Simulation summary

DFT-r2SCAN run on Cu4Mn7O16 [C2/m] finished: mean atomic volume = 10.2 Å^3/atom
DFT-r2SCAN run on Na2TiTeO6 [P-31c] finished: mean atomic volume = 12.5 Å^3/atom
r2SCAN+U run on NiFe4Ti3O12 [P1] finished: mean atomic volume = 10.3 Å^3/atom
DFT-r2SCAN run on Sn [I-42d], no spin finished: mean atomic volume = 31.8 Å^3/atom; vs lab value: Sn (I41/amd): volume 27.06 Å³/atom (298 K, diffraction)
DFT-PBE run on Ba2Pb [Fm-3m] finished: mean atomic volume = 51.6 Å^3/atom
r2SCAN+U run on FeO(OH)2 [P1] finished: mean atomic volume = 7.9 Å^3/atom
r2SCAN+rVV10 run on CuNbI6 [Amm2] finished: mean atomic volume = 36.1 Å^3/atom
DFT-r2SCAN run on Fe4NiP [Cmcm] finished: mean atomic volume = 11.7 Å^3/atom
DFT-r2SCAN run on CsPbSn [C2] finished: mean atomic volume = 47.4 Å^3/atom
DFT-r2SCAN run on ZrZnAl2 [P42/mmc] finished: mean atomic volume = 16.7 Å^3/atom
DFT-PBE run on TlY2F7 [P2_1/m] finished: mean atomic volume = 14.8 Å^3/atom
r2SCAN+U run on ZrMo2O8 [P-3m1] finished: mean atomic volume = 16.8 Å^3/atom; vs lab value: ZrMo2O8 (C2/c): volume 13.00 Å³/atom (diffraction)
DFT-PBE run on Ca2Fe2O5 [Ima2] finished: mean atomic volume = 12.6 Å^3/atom; vs lab value: Ca2Fe2O5 (Pnma): volume 12.40 Å³/atom (diffraction)
DFT-r2SCAN run on RaBiO3 [Fm-3m] finished: mean atomic volume = 17.1 Å^3/atom
DFT-r2SCAN run on LiMgGa2 [I4/mmm] finished: mean atomic volume = 16.9 Å^3/atom
DFT-r2SCAN run on LuMg2AlSe5 [P-3m1] finished: mean atomic volume = 24.1 Å^3/atom
DFT-r2SCAN run on cubic spinel NiRh2O4 finished: mean atomic volume = 11.0 Å^3/atom
DFT-PBE run on ReO2 [Fm-3m], no spin finished: mean atomic volume = 9.8 Å^3/atom; vs lab value: ReO2 (Pbcn): volume 10.41 Å³/atom (diffraction)
DFT-r2SCAN run on CaPm2Al2O7 [I4/mmm] finished: mean atomic volume = 11.3 Å^3/atom
DFT-r2SCAN run on TlLuMo2O8 [P-3m1] finished: mean atomic volume = 19.0 Å^3/atom
DFT-r2SCAN run on Tl2AgFeF6 [Fm-3m] finished: mean atomic volume = 16.2 Å^3/atom
r2SCAN+U run on Na2FeTeO6 [R3] finished: mean atomic volume = 11.9 Å^3/atom
r2SCAN+U run on Sr2MnNbO6 [I4/m] finished: mean atomic volume = 12.5 Å^3/atom
r2SCAN+D4 run on CPNCl2 [Pnma] finished: mean atomic volume = 22.1 Å^3/atom